Calculated properties

crystal; space group; case; theory; remark; result; experiment
FeLuSr2O6; Fm-3m; +2% (001) biaxial strain, out-of-plane dimension fixed; r2SCAN; not the ground state; "largest atomic spin magnetic moment 2.607 μ_B; energy difference ΔE with respect to the unstrained lattice 10.88 meV atom⁻¹; average in-plane stress (tensile positive) 6.971 GPa"; -
CuPd2Zr; I4/mmm; -4.5% equibiaxial strain in (110); LDA; -; "electronic density of states near the Fermi level (within about 0.2 eV) 0.420 states/eV per atom; average band velocity magnitude at EF 4.692 10⁵ m/s"; -
Cu7Au2; P-31m; -; HSE06; -; computed VBM–CBM gap 0.00 eV; -
Ag6AlIn3; Cm; -; PET-OMAD-S (machine-learned potential); without LO-TO splitting; highest phonon wavenumber at q = 0 (without LO–TO splitting) 217 cm-1; -
Al2ZnW; I-4m2; -; PET-OMAD-S (machine-learned potential); -; bulk elastic modulus 153 GPa; -
HgF; Fm-3m; -; r2SCAN+D3(BJ); -; "electronic density of states near the Fermi level (within about 0.2 eV) 0.429 states/eV per atom; average band velocity magnitude at EF 5.867 10⁵ m/s; relative energy vs. the I4/mmm polymorph 419.6 meV atom⁻¹"; -
Ca2Sn4BiSb3; Pm; at 4 GPa; MGGAC; -; computed VBM–CBM gap 0.00 eV; -
AlCu2Co2Ni; Imm2; -; r2SCAN; -; "electronic density of states near the Fermi level (within about 0.2 eV) 0.563 states/eV per atom; spin polarization near the Fermi level -44.82 %; largest atomic spin magnetic moment 1.800 μ_B"; -
MnCd4S4Se; I-4; treated as non-magnetic; r2SCAN; -; cell volume per atom 24.4 Å^3/atom; -
AuBa2LiAs2; P-6m2; -; PET-OMAD-S (machine-learned potential); -; cell volume per atom 26.5 Å^3/atom; -
NiAl3; Pmmm; -1.6% biaxial strain in the (001) plane; PBEsol; without LO-TO splitting; highest phonon wavenumber at q = 0 (without LO–TO splitting) 363 cm-1; -
ordered SrS0.25Se0.75; Cmmm; in the Ba4SSe3 lattice; HSE06; -; computed VBM–CBM gap 3.24 eV; -
Al4CoIr5; P4/mmm; 10 GPa; PBEsol; -; cell volume per atom 12.8 Å^3/atom; -
In4Y; P2_1/m; -; PBEsol; without LO-TO splitting; highest phonon wavenumber at q = 0 (without LO–TO splitting) 161 cm-1; -
AlIn2As3; Imm2; -; PBEsol; -; computed VBM–CBM gap 0.29 eV; -
Pt6MnTa; P4/mmm; -; PBEsol; -; bulk elastic modulus 267 GPa; -
MgPbSrH6; P3m1; -; N12; -; "minimum optical phonon frequency ω_min at the Γ point (imaginary modes negative) 85.54 cm-1; relative permittivity εr (electronic contribution, averaged over directions) 7.639; n∞ (orientational average) 2.764; birefringence Δn (ne − no) 0.049"; -
FeK2Se2; Ibam; -; LDA; -; magnetization M 0.80 μ_B/atom; -
Mg2PbSnTe4; P2/m; -; TASK; -; hole effective mass (harmonic mean over directions) 0.264 m0; -
Ga4TeSeS2; -; sheet, uniaxial strain of -0.75% parallel to the shortest primitive vector; PBEsol; doubtful; IP 5.48 eV; -
ordered Mo0.5W0.5B2; R-3m; R-3m chemical order, 0% hetero-pairs; GAM; -; cell volume per atom 8.8 Å^3/atom; -
TaSi2; C2/m; -; PBEsol; -; cell volume per atom 16.0 Å^3/atom; TaSi2 (P6422): volume 14.47 Å³/atom (diffraction)
Au3SbO6; Cmmm; -; PBEsol; -; electronic density of states near the Fermi level (within about 0.2 eV) 0.408 states/eV per atom; -
SnAg6SO8; I4_1/amd; -; GAM; -; heat of formation -0.68 eV per atom; -